First-principles data

TiYP (space group P4/nmm, no. 129) was studied in r²SCAN, where its E_form equals -1.23 eV/atom.
Within r2SCAN+rVV10, Ni3Hf2 (space group I4/mmm, no. 139) is found to have an E_form of -0.43 eV/atom.
Within r²SCAN, ZnHg2S3 (space group Imm2, no. 44) is found to have an E_form of -0.46 eV/atom.
cubic antiperovskite Ca3SbN was studied in HSE06, where its E_form equals -1.16 eV/atom.
Within r²SCAN, Al3O3N (space group R-3m, no. 166) is found to have an E_form of -2.79 eV/atom.
Within r²SCAN, CdK2O2 (space group Pbcn, no. 60) is found to have an E_form of -1.30 eV/atom.
Experiment gives BP (F-43m) a formation enthalpy of -115 kJ/mol (give or take 0.024, from β-rhombohedral boron and white phosphorus, at 298 K, by fluorine combustion calorimetry). zinc-blende boron phosphide was studied in HSE06, where its E_form equals -0.49 eV/atom.
Within r²SCAN, SnRh4Sb (space group Cmcm, no. 63) is found to have an E_form of -0.34 eV/atom.
Within r²SCAN, WVTi2 (space group Fm-3m, no. 225) is found to have an E_form of 0.03 eV/atom.
Within r²SCAN, Nb4SiC3 MAX phase is found to have an E_form of -0.61 eV/atom.
TaTl3S4 (space group I-43m, no. 217) was studied in r²SCAN, where its E_form equals -0.82 eV/atom.
manganese gallate (MnGa2O4) (space group Fd-3m, no. 227) was studied in r2SCAN+U, where its E_form equals -2.17 eV/atom.
Within r²SCAN, Pr5Si4 (space group P4_12_12, no. 92) (nonmagnetic calculation) is found to have an E_form of -0.75 eV/atom.
SrRhSn3 (space group I4mm) was studied in r²SCAN, where its E_form equals -0.59 eV/atom.
Within HSE06, Al3BN4 (space group Cm, no. 8) is found to have an E_form of -1.21 eV/atom.
ZnPdZr6 (space group Pm-3, no. 200) was studied in r²SCAN, where its E_form equals -0.20 eV/atom.
When PuSr3O6 (phase not stated) is measured, the formation enthalpy is -3042.1 kJ/mol (single crystal, 298.15 K). PuSr3O6 (space group R-3, no. 148) was studied in r²SCAN, where its E_form equals -3.07 eV/atom.
SnNb2 (space group P6_3/mmc, no. 194) was studied in r²SCAN, where its E_form equals -0.05 eV/atom.
HgBaS2 (space group Pmc2_1, no. 26) was studied in r2SCANh, where its E_form equals -1.42 eV/atom.
Within HSE06, PtSrO3 (space group Cmcm, no. 63) is found to have an E_form of -1.54 eV/atom.
Pd2SeS (space group P-4m2, no. 115) was studied in r²SCAN, where its E_form equals -0.40 eV/atom.
Experiment gives ZnSiAs2 (I-42d) a formation enthalpy of -92.9 kJ/mol. Within r2SCAN+rVV10, chalcopyrite zinc silicon arsenide is found to have an E_form of -0.27 eV/atom.
CuRh3 (space group I4/mmm, no. 139) was studied in r²SCAN, where its E_form equals 0.03 eV/atom.
Ga2Al4O10 (space group Pnnm, no. 58) was studied in r²SCAN, where its E_form equals -2.61 eV/atom.